According to PBE+D2, trigonal Mg$_3$Sb$_2$ ((0001) biaxial strain, ε = -3%) has a calculated energy gap of 0.36 eV. When unstrained Mg3Sb2 (hexagonal, P-3m1) is measured, the band gap is 0.82 eV.

At the LDA level, Ag$_3$Rh (P$\bar{6}$m2) shows a calculated energy gap of 0.00 eV.

At the mBJ+SOC level, zinc-blende GaAs (F-43m) shows a calculated energy gap of 1.35 eV. In experiments on it, the band gap is 1.43 eV (zincblende).

At the LDA level, rock-salt CsCl shows a calculated energy gap of 4.74 eV. Experimentally, CsCl (Pm-3m) has a band gap of 8.1 eV.

At the r2SCAN level, AlB3N4 (P-4m2) (-1.5% biaxial strain in the (100) plane) shows a calculated energy gap of 3.70 eV.

At the PBE+D2 level, ZrNCl (R$\bar{3}$m) shows a calculated energy gap of 1.77 eV. Experiment gives it a band gap of 3.0 eV.

According to LDA, TiNb$_2$ (P$\bar{3}$m1) has a calculated energy gap of 0.00 eV.

At the GW (G0W0 from PBE) level, rock-salt SrTe (Fm-3m) (-3% uniaxial strain along [001], other dimensions held) shows a calculated energy gap of 2.55 eV. When unstrained SrTe (Fm-3m) is measured, the smallest direct gap is 3.6 eV (optical spectroscopy).

At the LDA level, Ge (at 4 gigapascals) shows a calculated energy gap of 0.30 eV.

According to r2SCAN, NaAu2 (P6/mmm) has a calculated energy gap of 0.00 eV.

According to PBE0, rock-salt SrSe has a calculated energy gap of 4.14 eV. When it is measured, the optical gap is 3.73 eV (NaCl type, 300 K, absorption edge).

At the PW91 level, CuAl$_2$ (Cmcm) shows a calculated energy gap of 0.00 eV. As measured, CuAl2 (CuAl2 type, I4/mcm) has a band gap of 0 eV (a metal, no gap).

According to PBE, PtS (P4$_2$/mmc) has a calculated energy gap of 0.38 eV. Measurements on PtS (P42/mmc) find a band gap of 0.64 eV (tetragonal, B17, polycrystal, thermal gap, p-type).

According to GFN1-xTB (tight binding), wurtzite SiGe ((0001) in-plane biaxial strain of -2.4%, no out-of-plane cell relaxation) has a calculated energy gap of 0.38 eV. When Si0.5Ge0.5 (alloy, amorphous) is measured, the optical gap is 1.43 eV (film, hydrogenated a-Si,Ge:H, about 50 at.% Ge, magnetron sputtered, Tauc plot).

At the HSE06@PBE level, antifluorite K$_2$S (at 8 gigapascals) shows a calculated energy gap of 4.05 eV.

At the B3LYP level, GaP (at 4 gigapascals) shows a calculated energy gap of 2.80 eV. In experiments on GaP (zincblende, F-43m) at ambient pressure, the band gap is 2.25 eV (indirect).

According to PBEsol, YAsO$_4$ (I4$_1$/amd) (in the YPO$_4$ lattice) has a calculated energy gap of 4.44 eV.

According to HSE06, Cd$_3$Se$_2$Te (P$\bar{3}$m1) has a calculated energy gap of 0.00 eV.

At the HSE06 level, Al2BAs3 (I-4m2) shows a calculated energy gap of 1.50 eV.

At the PW91+SOC level, NbAl$_3$ (I4/mmm) (in the CuAl$_3$ lattice) shows a calculated energy gap of 0.00 eV. As measured, unstrained NbAl3 (phase not stated) has a band gap of 0 eV (metallic, no gap).

At the LDA (VWN) level, TiCoCu$_2$ (P4mm) shows a calculated energy gap of 0.00 eV.

At the GW (G0W0 from PBE) level, H$_2$CdO$_2$ (P$\bar{3}$m1) ((0001) biaxial strain, ε = -0.8%) shows a calculated energy gap of 3.39 eV. Measurements on H2CdO2 (P-3m1) find a band gap of 4.45 eV (nanostructure, 40 nm, optical absorption).

At the WC level, hexagonal C1 Mo1 N2 Nb2 (P-6m2) shows a calculated energy gap of 0.00 eV.

At the r2SCAN level, AgCd (Pm-3m) (+1.2% uniaxial strain along [111]) shows a calculated energy gap of 0.00 eV. Experimentally, unstrained AgCd (Pm-3m) has a band gap of 0 eV (metallic, no gap).

At the PBEsol level, CoNiSi$_4$ (R$\bar{3}$m) shows a calculated energy gap of 0.00 eV.

At the HSE06@PBE level, InAlP$_2$ (P$\bar{4}$m2) shows a calculated energy gap of 2.14 eV. As measured, Al0.5In0.5P (alloy, F-43m) has a smallest direct gap of 2.69 eV (film, 5 K).

At the PBE level, TaHf$_2$N$_3$ (P$\bar{6}$m2) shows a calculated energy gap of 0.00 eV.

At the PBEsol level, BaMg2Sb2 (P-3m1) shows a calculated energy gap of 0.81 eV.

At the PBE+D3(BJ) level, wurtzite CdSe shows a calculated energy gap of 0.65 eV. When it is measured, the band gap is 1.8 eV (295 K).

At the HSE06@PBE level, cubic Li$_3$Sb shows a calculated energy gap of 1.20 eV. When it is measured, the band gap is 1.25 eV (β).

At the HSE06@PBE level, rhombohedral Ca2AsBr (R-3m) (on the lattice of Ca2AsI) shows a calculated energy gap of 2.14 eV.

According to GFN1-xTB (tight binding), anatase TiO2 (I41/amd) (+4.5% biaxial strain in the (110) plane) has a calculated energy gap of 1.70 eV. Experiment gives unstrained TiO2 (anatase, I41/amd) a band gap of 3.2 eV (bulk value).